[DFT (r2SCAN)] orthorhombic CrScC2 in Pmmn (remark: the magnetic order is undecided): largest local moment = 1.21 μB, μ_0M_s = 0.31 T, abs((N_↑ − N_↓)/(N_↑ + N_↓)) at EF = 2 %, magnetic energy difference ΔE = E_other − EFM (lowest-energy other order) = 5 meV per magnetic atom
[DFT (r2SCAN)] monoclinic Ir2La5O12 in C2/m: largest local moment = 0.60 μB, μ_0M_s = 0.00 T, magnetic energy difference ΔE = E_other − EFM (lowest-energy other order) = -31 meV per magnetic atom
[DFT (r2SCAN)] tetragonal Al3Co4Ti in I4/mmm: largest local moment = 0.85 μB, μ_0M_s = 0.00 T, abs((N_↑ − N_↓)/(N_↑ + N_↓)) at EF = 0.00 %, magnetic energy difference ΔE = E_other − EFM (lowest-energy other order) = -33 meV per magnetic atom
[DFT (r2SCAN)] orthorhombic V2F7 in Imma: largest local moment = 1.51 μB, μ_0M_s = 0.18 T, magnetic energy difference ΔE = E_other − EFM (lowest-energy other order) = -21 meV per magnetic atom
[DFT (r2SCAN)] orthorhombic CuLi2O2 in Immm: largest local moment = 0.64 μB, μ_0M_s = 0.00 T, magnetic energy difference ΔE = E_other − EFM (lowest-energy other order) = -4 meV per magnetic atom [lab value: ordered moment 0.92 μB (for Cu, very low temperature), saturation moment per atom 0.198 μB (single crystal, in a saturating field, 1.45 K, pulsed-field magnetization to 60 T)]
[DFT (r2SCAN)] orthorhombic PdCuO2 in Pmna: largest local moment = 0.58 μB, μ_0M_s = 0.00 T, magnetic energy difference ΔE = E_other − EFM (lowest-energy other order) = -50 meV per magnetic atom
[r2SCAN+U] triclinic GaFeBi2O6 in P1: largest local moment = 3.77 μB, μ_0M_s = 0.00 T, magnetic energy difference ΔE = E_other − EFM (lowest-energy other order) = -25 meV per magnetic atom
[DFT (r2SCAN)] orthorhombic SnCu2Gd2 in Cmmm (remark: the magnetic order is undecided): largest local moment = 7.17 μB, μ_0M_s = 0.00 T, abs((N_↑ − N_↓)/(N_↑ + N_↓)) at EF = 0.00 %, magnetic energy difference ΔE = E_other − EFM (lowest-energy other order) = -4 meV per magnetic atom
[r2SCANh] monoclinic CuTi2O10P2 in P21/c (remark: the magnetic order is undecided): largest local moment = 0.75 μB, μ_0M_s = 0.07 T, magnetic energy difference ΔE = E_other − EFM (lowest-energy other order) = 0.0 meV per magnetic atom
[DFT (r2SCAN)] cubic MnTi in Pm-3m: largest local moment = 2.16 μB, μ_0M_s = 0.39 T, abs((N_↑ − N_↓)/(N_↑ + N_↓)) at EF = 72 %
[r2SCAN+rVV10] orthorhombic MnBaTe2 in Pnma: largest local moment = 4.28 μB, μ_0M_s = 0.00 T, magnetic energy difference ΔE = E_other − EFM (lowest-energy other order) = -78 meV per magnetic atom
[DFT (r2SCAN)] Co8N in Fm-3m: largest local moment = 2.12 μB, μ_0M_s = 1.70 T, abs((N_↑ − N_↓)/(N_↑ + N_↓)) at EF = 68 %, magnetic energy difference ΔE = E_other − EFM (lowest-energy other order) = 63 meV per magnetic atom
[r2SCAN+rVV10] cubic InCa6O8 in Fm-3m (remark: the magnetic order is undecided): largest local moment = 0.16 μB, μ_0M_s = 0.05 T, abs((N_↑ − N_↓)/(N_↑ + N_↓)) at EF = 100 %, magnetic energy difference ΔE = E_other − EFM (lowest-energy other order) = 4 meV per magnetic atom
[DFT (r2SCAN)] Sc2IrO6 in P42/mnm: largest local moment = 1.10 μB, μ_0M_s = 0.00 T, magnetic energy difference ΔE = E_other − EFM (lowest-energy other order) = -67 meV per magnetic atom
[DFT (r2SCAN)] Fe5IrSi2 in P-4m2: largest local moment = 2.82 μB, μ_0M_s = 1.46 T, abs((N_↑ − N_↓)/(N_↑ + N_↓)) at EF = 26 %, magnetic energy difference ΔE = E_other − EFM (lowest-energy other order) = 89 meV per magnetic atom
[DFT (r2SCAN)] tetragonal Pd5Fe4 in I4/mmm: largest local moment = 3.29 μB, μ_0M_s = 1.34 T, abs((N_↑ − N_↓)/(N_↑ + N_↓)) at EF = 72 %, magnetic energy difference ΔE = E_other − EFM (lowest-energy other order) = 32 meV per magnetic atom
[r2SCAN+U] cubic FeAcO3 in Pm-3m: largest local moment = 3.90 μB, μ_0M_s = 0.00 T, magnetic energy difference ΔE = E_other − EFM (lowest-energy other order) = -310 meV per magnetic atom
[DFT (r2SCAN)] trigonal GaCoFe in P-3m1: largest local moment = 2.96 μB, μ_0M_s = 1.27 T, abs((N_↑ − N_↓)/(N_↑ + N_↓)) at EF = 21 %, magnetic energy difference ΔE = E_other − EFM (lowest-energy other order) = 51 meV per magnetic atom
[DFT (r2SCAN)] tetragonal FeYSi in P4/nmm: largest local moment = 2.76 μB, μ_0M_s = 0.63 T, abs((N_↑ − N_↓)/(N_↑ + N_↓)) at EF = 20 %, magnetic energy difference ΔE = E_other − EFM (lowest-energy other order) = 7 meV per magnetic atom
[DFT (r2SCAN)] orthorhombic CoThY2 in Pnma (remark: the magnetic order is undecided): largest local moment = 0.09 μB, μ_0M_s = 0.09 T, abs((N_↑ − N_↓)/(N_↑ + N_↓)) at EF = 26 %
[DFT (r2SCAN)] tetragonal MnSrSb2 in P4/nmm: largest local moment = 4.16 μB, μ_0M_s = 0.00 T, abs((N_↑ − N_↓)/(N_↑ + N_↓)) at EF = 0.00 %, magnetic energy difference ΔE = E_other − EFM (lowest-energy other order) = -313 meV per magnetic atom [lab value: MnSrSb2 (orthorhombic Pnma): ordered moment 3.8 μB (for Mn, neutron diffraction)]
[DFT (r2SCAN)] tetragonal MgCe4N5 in I4/mmm (remark: the magnetic order is undecided): largest local moment = 0.53 μB, μ_0M_s = 0.00 T, abs((N_↑ − N_↓)/(N_↑ + N_↓)) at EF = 0.00 %, magnetic energy difference ΔE = E_other − EFM (lowest-energy other order) = -3 meV per magnetic atom
[DFT (r2SCAN)] tetragonal Zn2V3 in I4/mmm: largest local moment = 1.50 μB, μ_0M_s = 0.00 T, abs((N_↑ − N_↓)/(N_↑ + N_↓)) at EF = 0.00 %, magnetic energy difference ΔE = E_other − EFM (lowest-energy other order) = -60 meV per magnetic atom
[r2SCANh] Fe2GeO4 in Fd-3m (remark: the magnetic order is undecided): largest local moment = 3.48 μB, μ_0M_s = 0.00 T [lab value: ordered moment 3 μB (for Fe, give or take 0.1, in a non-coplanar order with six propagation vectors, by neutron diffraction, on a single crystal)]